Calculated properties

At the mTASK level, ScInAl2N4 (No. 12) (+0.8% biaxial strain in the (100) plane) shows a theoretical minimum direct band gap of 3.113 eV.

At the DFT-LDA level, Y2Ga (No. 140) (remark: doubtful: it includes the strain energy of another functional's geometry) shows an E_form of -0.40 eV per atom.

At the mBEEF level, Nb3B4 (No. 71) shows a cell volume per atom of 10.3 Å³ per atom. Experimentally, Nb3B4 (Immm) has a volume of 10.97 Å³/atom (diffraction).

At the DFT (PBEsol) level, ScCuSe2 (No. 113) (remark: without LO-TO splitting) shows a top zone-centre optical mode of 268 cm-1.

According to r2SCAN+D3(BJ), HfSnPtSe6 (No. 146) (+2.4% biaxial strain in the (0001) plane, other dimensions held) has a minimum optical phonon frequency ω_min at the Γ point (imaginary modes negative) of 38.09 cm-1.

At the PET-OMAD-S (machine-learned potential) level, Mg3NF3 (Pm-3m) shows a bulk modulus K of 113 GPa.

According to HISS, Ba2PdCuP2 (No. 187) has a cell volume per atom of 23.9 Å³ per atom.

At the HSE06 hybrid DFT level, B2AsSb (No. 160) shows a theoretical band gap of 1.21 eV.

According to LDA (VWN), Ge2SSe2Te (P3m1) has a density of states N(E) averaged over approximately EF ± 0.2 eV of 0.428 states/eV per atom.

According to HSE06 hybrid DFT, VAlB (No. 63) has a density of states N(E) averaged over approximately EF ± 0.2 eV of 0.392 states/eV per atom.

According to MGGAC, 6H-SiC (P63mc) (+0.5% biaxial strain in the (10-10) plane) has a theoretical band gap of 2.70 eV. Experiment gives unstrained SiC (6H, P63mc) a band gap of 3.03 eV (300 K).

According to PET-OMAD-S (machine-learned potential), silicon (No. 12) has a mean κ_lat (T = 300 K) of 43.43 W/mK and an isotopically pure lattice thermal conductivity κ_pure at 300 K, averaged over x, y and z of 44.60 W/mK. In experiments on Si (diamond, Fd-3m), the thermal conductivity is 148 W/(m K).

According to B1WC, TiRuAl2 (No. 216) (at 8 GPa) has a cell volume per atom of 13.4 Å³ per atom.

At the r2SCAN meta-GGA level, SnSi5 (P3m1) (-1.5% biaxial strain in the (0001) plane) (remark: doubtful: the gap is so narrow that the bands may be crossed or inverted) shows a theoretical minimum direct band gap of 0.832 eV.

According to PBEsol+D3(BJ), NaLi2SbBr6 (No. 148) has an E_form of -1.49 eV per atom.

According to SevenNet-l3i5 (machine-learned potential), LaYSn2 (No. 38) has a bulk modulus K of 57 GPa.

According to DFT (PBEsol), Pd4AgAl5 (No. 123) has an electron-phonon resistivity at 300 K of 9.3 uOhm cm.

According to DFT (PBEsol), MgInAlO4 (No. 160) (+3% uniaxial strain along [0001]) (remark: without LO-TO splitting) has a top zone-centre optical mode of 662 cm-1.

According to DFT (PBEsol), RuCoAl (Cmcm) (-0.8% biaxial strain in the (001) plane) (remark: without LO-TO splitting) has a top zone-centre optical mode of 415 cm-1.

At the MACE-MPA-0 (machine-learned potential) level, NbTi2C2N (No. 156) shows a bulk modulus K of 287 GPa.

At the r2SCAN meta-GGA level, Mg2Rh (No. 140) shows a product of resistivity and electron mean free path along the c direction of 18.05 10⁻¹⁶ Ω m².

According to rMS-RPBEl, YSc2In2N5 (Cm) has a theoretical minimum direct band gap of 1.627 eV.

At the PET-OMat-S (machine-learned potential) level, In4Co4BiSb3 (P-43m) shows a minimum optical phonon frequency ω_min at the Γ point (imaginary modes negative) of 61.01 cm-1.

At the optB88-vdW level, HfPtSSe3 (No. 156) (+4.5% biaxial strain in the (0001) plane) (remark: without LO-TO splitting) shows a top zone-centre optical mode of 263 cm-1.